potassium zinc nitride KZnN (#194) by r²SCAN+rVV10 → shear modulus G 43.6 GPa, modulus of elasticity 108 GPa
PdTa2Se6 (C2/m) by optB86b-vdW → net spin moment 0.00 μ_B/atom
Y2ZnTiO6 (P21/m) by r²SCAN+U → ΔEf -3.34 eV per atom
intermetallic Ru₂VGa (#225) by r2SCAN → bulk modulus B0 261 GPa
Ti3O5 (C2/m) by HSE06 → electronic band gap at the HSE06 level 0.00 eV [measured: band gap 0.3 eV (single crystal, 295 K, onset of optical conductivity from polarized reflectivity)]
Nb4Rh3B3 (Pm-3m) by r2SCAN → ΔEf -0.23 eV per atom
Ti3Mo2As4 (C2/m) by r2SCAN → atomic volume 17.6 Å³/atom
niobium tungsten boride NbWB (#63) by PBE → net spin moment 0.00 μ_B/atom
BiCdO₂Cl (#11) by HSE06 → computed smallest valence-to-conduction band separation at the same k-point 4.29 eV
α-Cd₃TeO₆ by r²SCAN+rVV10 → theoretical density 7.51 g/cc, formation energy with respect to competing phases -55 meV per atom, crystal binding energy relative to isolated atoms 3.73 eV per atom
intermetallic Cs₃Bi₂ (#186) by PBEsol → computed smallest valence-to-conduction band separation at the same k-point 0.26 eV
MnBe5 (P-3m1) by r2SCAN → atomic volume 8.6 Å³/atom